1. aluminium phosphate in No. 82, -2% biaxial strain in the (001) plane: DFT-PBEsol static dielectric constant ε0 3.9 [experiment: unstrained AlPO4 (phase not stated): static permittivity 3 (microwave dielectric ceramic)]
2. WSSe, isolated sheet: PET-OMAD-S (machine-learned potential) (remark: without LO-TO splitting) highest optical phonon frequency at Γ 415 cm^-1
3. In2GaP2Bi in No. 156: HSE03 computed bandgap 0.00 eV
4. t-selenium, at 6 GPa: r²SCAN+D3(BJ) average volume per atom 21.9 Å³ per atom [experiment: Se (P3221) at ambient pressure: volume 27.10 Å³/atom (diffraction)]
5. Al2Os in No. 139, -1.6% biaxial strain in the (001) plane: DFT-PBEsol E_strained − E_unstrained 8.883 meV per atom, average in-plane normal stress (+ tensile, − compressive) -6.578 GPa
6. Ti2GaSeS2 in C2, +1.2% uniaxial strain along [010]: DFT-PBEsol average volume per atom 16.3 Å³ per atom
7. Zn3Mg2O5 in No. 44, -1% biaxial strain in the (001) plane: r²SCAN+D3(BJ) computed bandgap 1.93 eV [experiment: Zn0.6Mg0.4O (alloy, wurtzite, P63mc): optical gap 4.35 eV (film, 298 K, direct-gap plot, excitonic edge, barrier layer, optical transmittance)]
8. Pt3SSe5, isolated sheet, on the lattice of Sn3SSe5: DFT-PBEsol CBM effective mass 0.34 m_e
9. Ni2OTe in No. 156: DFT-PBEsol formation enthalpy -0.27 eV atom⁻¹
10. GaZn5 in No. 155: DFT-PBE theoretical density 6.685 g/cc, average nearest-neighbour interatomic distance 2.615 angstrom, length of lattice vector a 4.516 angstrom, cell length c 16.73 angstrom, average distance from the Ga site to its 6 nearest neighbors 2.644 angstrom
11. Ga2In2P3As in No. 160, -1.5% biaxial strain in the (0001) plane: DFT-PBEsol (remark: doubtful: the gap is so narrow that the bands may be crossed or inverted) computed smallest valence-to-conduction band gap at the same k-point 0.122 eV
12. BST50 in No. 123: DFT (LDA) computed smallest valence-to-conduction band gap at the same k-point 1.868 eV [experiment: BaSrTi2O6 (alloy, Pm-3m): smallest direct gap 3.96 eV (film, optical transmittance)]